Computed values

With DFT (PBEsol), we obtain for monoclinic AlCo₂Cu₅ in C2/m, no. 12 a volume of 11.3 Å³/atom. Calculations on hexagonal PtTe in P6₃/mmc, no. 194 with DFT (PBEsol) yield a volume of 21.4 Å³/atom. When PtTe (P63/mmc) is measured, the volume is 19.93 Å³/atom (diffraction). With DFT (PBEsol), we obtain for hexagonal Mg₃Y₃Au₂Cu in P-62m, no. 189 a volume of 21.6 Å³/atom. With DFT-LDA, we obtain for trigonal MgBeSe₂ in P3m1, no. 156 a volume of 20.7 Å³/atom. Calculations on triclinic NbPtS₂TeSe in P1, no. 1 (ordering with P1 symmetry, 60% of pairs unlike) with rev-vdW-DF2 yield a volume of 21.6 Å³/atom. With BEEF-vdW, we obtain for α-NO₂ a volume of 14.5 Å³/atom. When it is measured, the volume is 12.94 Å³/atom (100 K, diffraction). Calculations on rhombohedral Pt₄GeSe₅ in R-3m, no. 166 with PET-OMat-S (machine-learned potential) yield a volume of 19.1 Å³/atom. With hybrid DFT (HSE06), we obtain for tetragonal Cu₅WSi₄ in P4/mmm, no. 123 a volume of 13.2 Å³/atom. With hybrid DFT (HSE06), we obtain for rhombohedral Ti₂GaC in R3m, no. 160 (+1% axial strain in the [1-100] direction) a volume of 13.6 Å³/atom. Calculations on monoclinic InAl₃As₂P₂ in Pm, no. 6 with DFT (r2SCAN) yield a volume of 22.9 Å³/atom. Calculations on rhombohedral AsSbSeTe₂ in R3m, no. 160 with PET-OMat-S+D3(BJ) (machine-learned potential) yield a volume of 27.6 Å³/atom. Calculations on trigonal HgSiSe in P3m1, no. 156 (at p = 1 GPa) with DFT (PBEsol) yield a volume of 21.1 Å³/atom. Calculations on monoclinic MgBeMn₂Te₄ in Cm, no. 8 with DFT (PBEsol) yield a volume of 28.1 Å³/atom. With MACE-MPA-0 (machine-learned potential), we obtain for hexagonal W₃Co₂Al₃ in P-62m, no. 189 a volume of 14.1 Å³/atom. With DFT (r2SCAN), we obtain for NbV5 in Cmmm a volume of 14.1 Å³/atom. Calculations on hexagonal CoNiPt₂ in P-6m2, no. 187 with hybrid DFT (HSE06) yield a volume of 14.0 Å³/atom. With hybrid DFT (HSE06), we obtain for Ba2Pt2Pd2As3 in I-4m2 a volume of 22.0 Å³/atom. Calculations on tetragonal Ba₂OsP₂ in I4/mmm, no. 139 with DFT (PBEsol) yield a volume of 29.2 Å³/atom. With hybrid DFT (HSE06), we obtain for monoclinic Ru₄Rh₂NiAl₇ in C2/m, no. 12 (at p = 9 GPa) a volume of 12.4 Å³/atom. With rev-vdW-DF2, we obtain for trigonal W₃Se₂Te₄ in P3m1, no. 156 (-1.6% axial strain in the [1-100] direction) a volume of 24.3 Å³/atom. Calculations on monoclinic W₄Ru₅Ag in C2/m, no. 12 with DFT (PBEsol) yield a volume of 14.5 Å³/atom. Calculations on monoclinic C₂As₂F₁₂N₂Te₄ in P2₁/c, no. 14 (at p = 8 GPa) with rVV10 yield a volume of 14.7 Å³/atom. With DFT (r2SCAN), we obtain for tetragonal PtNi₃ in I4/mmm, no. 139 (nonmagnetic calculation) a volume of 11.7 Å³/atom. With EAM (force field), we obtain for tetragonal TiPt₂Al₅ in I4/mmm, no. 139 (+2.4% axial strain in the [100] direction) a volume of 15.9 Å³/atom. With PET-OMat-S (machine-learned potential), we obtain for rhombohedral Li₂MgHgN₂ in R3m, no. 160 a volume of 12.1 Å³/atom. Calculations on orthorhombic LaPtPd₂Ga₂ in Cmmm, no. 65 (biaxial ε∥ = -1.2%, (010) plane) with DFT (PBEsol) yield a volume of 17.6 Å³/atom. With DFT (PBEsol), we obtain for hexagonal Zr₃Ti₃GaBi₂ in P-62m, no. 189 (biaxial ε∥ = +1.6%, (0001) plane) a volume of 20.5 Å³/atom. Calculations on tetragonal TiRh₄Zn₂Ge in P4/mmm, no. 123 (ordering with P4/mmm symmetry, 100% of pairs unlike) with DFT (PBEsol) yield a volume of 13.4 Å³/atom. Calculations on tetragonal SrMnP₂ in I4/mmm, no. 139 (at p = 1.5 GPa) with DFT (PBEsol) yield a volume of 18.2 Å³/atom. Calculations on BaCaSnAs2 in Cmc21 with DFT (r2SCAN) yield a volume of 30.5 Å³/atom. Calculations on Hf6CoGa2 in P-62m (at 16 GPa) with PET-OMat-S (machine-learned potential) yield a volume of 17.2 Å³/atom. Calculations on orthorhombic RuPt₂NiAl₄ in Cmmm, no. 65 (biaxial ε∥ = -2%, (010) plane) with PET-OMat-S (machine-learned potential) yield a volume of 13.5 Å³/atom.